First-principles data

H3PO4 (P21/c, No. 14)
functional: optB86b-vdW
V/N: 9.8 Å3/atom
experimental value: volume 10.06 Å³/atom (295 K, diffraction)